{"formula": "TaCr2", "sg": "P63/mmc, #194", "xc": "SevenNet-l3i5 (machine-learned potential)", "lowest optical phonon at the zone centre (negative if imaginary) [cm⁻¹]": 75.00}
{"formula": "InAlPAs", "sg": "Pmm2, #25", "xc": "PW91", "remark": "doubtful: it includes the strain energy of another functional's geometry", "formation energy [eV per atom]": -0.41}
{"formula": "tiemannite (HgSe)", "case": "+2.4% (111) biaxial strain", "xc": "PBEsol+D3(BJ)-ATM", "remark": "without LO-TO splitting", "highest zone-center phonon frequency [cm⁻¹]": 126, "measured": "unstrained HgSe (F-43m): highest zone-centre phonon = 133 cm⁻¹ (90 K, Raman scattering)"}
{"formula": "ZrO2", "sg": "P42/nmc", "case": "+3% uniaxial strain along [110], other dimensions held", "xc": "LDA", "mean electron effective mass [electron masses]": 0.73}
{"formula": "Al2O3", "sg": "P3121", "xc": "PBEsol", "volume [Å³ per atom]": 12.2, "measured": "Al2O3 (R-3c): volume = 8.48 Å³/atom (diffraction)"}
{"formula": "Ti3Al", "sg": "P63/mmc, #194", "xc": "r²SCAN+rVV10", "formation energy [eV per atom]": -0.31, "measured": "formation enthalpy = -100.4 kJ/mol (300 K)"}
{"formula": "PtNi3Al4", "sg": "R3, #146", "xc": "LDA (VWN)", "calculated band gap [eV]": 0.00}
{"formula": "B2 CoAl", "xc": "PBE", "density of states within about 0.2 eV of the Fermi level [states/eV per atom]": 0.453, "mean Fermi velocity [10⁵ m/s]": 3.058}
{"formula": "WMoSeTe3", "sg": "P3m1, #156", "xc": "GW (G0W0@PBE)", "remark": "doubtful", "calculated band gap [eV]": 1.02}
{"formula": "TlInBi2", "sg": "P4/mmm, #123", "xc": "SCAN", "formation energy [eV per atom]": 0.07}
{"formula": "GeSiO4", "sg": "Cmmm, #65", "xc": "PBEsol", "volume [Å³ per atom]": 8.6}
{"formula": "MgCdAl4O8", "sg": "F-43m, #216", "xc": "PBE", "remark": "doubtful", "hole mass (harmonic mean over directions) [m_e]": 1.070}
{"formula": "GeSi3O8", "sg": "C2/m", "case": "+3% biaxial strain in the (100) plane", "xc": "PBE", "volume [Å³ per atom]": 8.7}
{"formula": "KSc3VP4", "sg": "P-43m, #215", "case": "-1.2% (001) biaxial strain", "xc": "LDA", "volume [Å³ per atom]": 25.5}
{"formula": "SnPbTeSe", "sg": "Cm, #8", "xc": "PBE", "formation energy [eV per atom]": -0.42}
{"formula": "Cs4NBr", "sg": "P-43m, #215", "xc": "PET-OMat-S (machine-learned potential)", "elastic constant C11 [GPa]": 6.47, "elastic constant C12 [GPa]": 3.58, "elastic constant C44 [GPa]": 0.09}